* SrZnIn (C2/m): DFT-LDA N(E) within ~0.2 eV of E<sub>F</sub> 0.505 states/eV per atom
* tetragonal BeCdO<sub>4</sub>Si (I-4), same cell size and shape as BeCdGeO<sub>4</sub>: PBEsol+D3(BJ) calculated electronic band gap 2.59 eV
* tetragonal Ag<sub>2</sub>CoCu<sub>2</sub> (I4/mmm), (001)-plane biaxial strain: +2%, cell clamped out of plane: mTASK magnetic moment per atom 0.39 μB per atom
* trigonal ordered In<sub>0.5</sub>Ga<sub>0.5</sub>As (P3m1), (10-10)-plane biaxial strain: +2.4%, cell clamped out of plane: DFT-LDA calculated electronic band gap 0.00 eV; vs experimental value: unstrained In0.5Ga0.5As (alloy, F-43m): band gap 0.81 eV
* MgInVCl6 (P312): r²SCAN volume per atom 25.5 Å3/atom
* orthorhombic Co<sub>4</sub>Rh<sub>3</sub>Ti (Pmm2): r²SCAN (remark: doubtful) ΔE<sub>f</sub> -0.10 eV atom⁻¹
* cubic cesium lead chloride (Pm-3m), -3% equibiaxial strain in (001): MACE-MPA-0 (machine-learned potential) (remark: without LO-TO splitting) highest phonon wavenumber at q = 0 (without LO–TO splitting) 155 1/cm
* tetragonal Os<sub>4</sub>Pt<sub>5</sub> (I4/mmm): TM volume per atom 14.5 Å3/atom
* monoclinic GaPRb (C2/m): PET-MAD-S 1.6 (machine-learned potential) Hill shear modulus 21.69 GPa, modulus of elasticity (Hill average) 53.17 GPa, VRH Poisson's ratio 0.226, longitudinal sound speed in the polycrystalline material 3.892 km s⁻¹, polycrystalline transverse sound velocity 2.316 km s⁻¹, elastic-constant Debye temperature T<sub>D</sub> 259.4 K
* rhombohedral CdLaPS (R-3m): PET-MAD-S 1.6 (machine-learned potential) (remark: without LO-TO splitting) highest phonon wavenumber at q = 0 (without LO–TO splitting) 263 1/cm
* Pd4In2SnSb (Pm): MACE-MPA-0 (machine-learned potential) (remark: doubtful: it relaxed to a cell whose proportions differ from the given one's by over 8%; without LO-TO splitting) highest phonon wavenumber at q = 0 (without LO–TO splitting) 163 1/cm
* monoclinic FeMoSe<sub>4</sub> (P2/c): PET-OMat-S (machine-learned potential) softest optical mode frequency at q = 0 (negative if unstable) 89.72 1/cm
* SrRuTeO6 (P312), -2.25% biaxial strain in the (0001) plane, other dimensions held: MACE-MPA-0+D3(BJ) (machine-learned potential) strain energy per atom 13.19 meV/atom, average in-plane stress (tensile positive) -6.864 GPa
* hexagonal AgAu<sub>2</sub>Cu<sub>2</sub>In (P-6m2): SevenNet-l3i5 (machine-learned potential) volume per atom 16.5 Å3/atom
* Mo4W5 (C2/m): TM N(E) within ~0.2 eV of E<sub>F</sub> 0.510 states/eV per atom
* tetragonal AgAlIrNb (P4<sub>2</sub>/mmc), same cell size and shape as NbIrCuAl: DFT-LDA N(E) within ~0.2 eV of E<sub>F</sub> 0.551 states/eV per atom
* cubic AlCo<sub>3</sub>Mo<sub>4</sub>Nb<sub>8</sub> (Pm-3m): TPSS magnetic moment per atom 0.18 μB per atom
* hexagonal strontium nickelate: GW (G0W0@HSE06) calculated lowest direct bandgap 3.997 eV, median optical transition energy E<sub>med</sub> 6.335 eV
* trigonal SSe<sub>4</sub>Sn<sub>6</sub>Te (P3m1): r²SCAN crystal density 5.856 g/cm3, average nearest-neighbor distance 2.900 Å, cell parameter a 4.260 Å, first-shell ⟨d⟩ at the Sn site 3.026 Å
* triclinic CF<sub>5</sub>NS<sub>2</sub> (P-1): HSE06+BSE lowest direct exciton binding energy 3.622 eV
* orthorhombic Co<sub>2</sub>FeZr<sub>2</sub> (Immm): r²SCAN magnetic moment per atom 0.65 μB per atom
* purple plague (AuAl2) (Fm-3m), -1% biaxial strain in the (111) plane: MACE-MPA-0 (machine-learned potential) volume per atom 18.3 Å3/atom; vs experimental value: unstrained AuAl2 (Fm-3m): volume 18.00 Å³/atom (diffraction)
* Ti2W2C3 (R-3m): r²SCAN N(E) within ~0.2 eV of E<sub>F</sub> 0.491 states/eV per atom
* hexagonal BaGe<sub>2</sub>Rh<sub>3</sub> (P6/mmm): r2SCAN+SOC ΔE<sub>f</sub> -0.71 eV atom⁻¹